Computed values

HgBeTe2 (I-42d) | Kwant, on bands from HSE06 with spin-orbit coupling | forward peak current density of the tunnel junction 0.5 log₁₀ of A/cm² | zero-bias tunneling resistance -2.2 log₁₀ of Ω cm² | tunnel current density J_tun at a reverse voltage of 0.3 V 2.8 log₁₀ of A/cm²
calcium scandate (CaSc2O4) (#227), temperature: 300 | r2SCAN meta-GGA | c-axis lattice thermal conductivity at room temperature from the Boltzmann transport equation with r2SCAN 13.59 W/(m K)
tetragonal strontium molybdate, temperature: 300 | HSE06 hybrid DFT | HSE06 κ_ph(300 K) along the crystallographic c axis from the Peierls–Boltzmann equation 2.75 W/(m K) [measured: thermal conductivity = 4.2 W/(m K) (tetragonal, single crystal, along c, 300 K)]
NbTiNdO6 (#14) | r2SCANh | V/N 12 Å^3/atom
ternary skutterudite Ge3Ir2S3 | TASK | calculated E_g^dir − E_g (TASK) 0.13 eV
RuAsSe (#2) | r2SCAN+rVV10 | density 8.03 g/cm³ | atomisation energy per atom 4.68 eV/atom [measured: RuAsSe (arsenopyrite type, P21/c): density = 8.11 g/cm³ (298 K, X-ray density)]
chalcopyrite silver gallium telluride, temperature: 300 | r2SCAN meta-GGA | r2SCAN Boltzmann-transport lattice thermal conductivity κ_l along the best-conducting direction at room temperature 1.72 W/(m K) | average lattice thermal conductivity κ_L at room temperature without isotope scattering (Boltzmann transport equation, r2SCAN) 1.73 W/(m K) | r2SCAN BTE 4ph share of heat-carrying phonon scattering at room temperature 23.8 % | phonon MFP at 50% of cumulative κ_L at room temperature from the Boltzmann transport equation with r2SCAN 69.8 nm | a-axis lattice thermal conductivity at room temperature (r2SCAN, phonon BTE) 1.72 W/(m K) | κ_L along b at room temperature (r2SCAN, phonon BTE) 1.72 W/(m K) [measured: thermal conductivity = 1.94 W/(m K) (polycrystal, 295 K, laser flash)]
RhCo3Mg6Cu13Sb3O26 (#146), temperature: 300, grain: 50 | r2SCAN+U | four-phonon contribution to the total scattering rate of heat-carrying phonons at room temperature (BTE, r2SCAN+U) 15.4 % | MFP above which phonons contribute half of κ_L at room temperature from the Boltzmann transport equation with r²SCAN+U 273.3 nm